Al1 In2 Sb3 (space group Imm2, no. 44) was studied in GGA-PBEsol (remark: without LO-TO splitting), where its highest-frequency Γ mode without LO–TO splitting equals 300 cm-1.
Ge1 Mn1 Pt1 (space group P63/mmc, no. 194) was studied in DFT-LDA, where its density of states within about 0.2 eV of the Fermi energy equals 0.703 states/eV per atom, its spin polarisation near the Fermi level equals -23.19 % and its largest atomic spin magnetic moment equals 3.380 μ_B.
O1 Sn1 (space group Pmn21, no. 31) (uniaxial [001] strain of -2%) was studied in rSCAN, where its computed Eg^dir equals 2.215 eV. Experiment gives unstrained O1 Sn1 (P4/nmm) a smallest direct gap of 2.27 eV.
MnFe3 (space group Cmmm) was studied in RPBE (remark: doubtful: it includes the strain energy of another functional's geometry), where its formation energy from the elements equals 0.06 eV per atom.
Ge5 S3 Se7 (space group P3m1, no. 156) was studied in optB88-vdW, where its atomic volume equals 22.9 Å³ per atom.
Within GGA-PBEsol, CuPt-ordered InGaAs2 (space group R3m, no. 160) (under biaxial strain of +2.4% in the (0001) plane) is found to have a strain perpendicular to the (0001) plane of -1.353 %.
Within GGA-PBE, Ni1 S1 (space group Fm-3m, no. 225) (uniaxial [111] strain of +1.5%) is found to have an atomic volume of 13.3 Å³ per atom. When unstrained Ni1 S1 (R3m) is measured, the volume is 14.02 Å³/atom (diffraction).
rock salt NaF (at 2 gigapascals) was studied in rSCAN, where its atomic volume equals 11.7 Å³ per atom. In the lab, NaF (Fm-3m) at ambient pressure shows a volume of 12.44 Å³/atom (303 K, diffraction).
Li2 O8 Sn1 V3 (space group Cc, no. 9) was studied in r²SCAN, where its net magnetic moment μ equals 0.36 Bohr magnetons per atom.
full-Heusler TaFe2Al (space group Fm-3m, no. 225) was studied in GGA-PBE, where its formation energy from the elements equals -0.45 eV per atom.
Within PET-OMat-S (machine-learned potential), Al8 Co1 Lu2 (space group P4/mmm, no. 123) is found to have a compression modulus of 88 GPa.
Within GGA-PBEsol, Fe2 Mn1 Pd5 Pt4 (space group Pmmm, no. 47) (with the lattice vectors of MnFe2Pt4Ni5) is found to have a density of states within about 0.4 eV of the Fermi energy of 0.905 states/eV per atom, a spin polarisation near the Fermi level of -21.35 % and a largest atomic spin magnetic moment of 3.479 μ_B.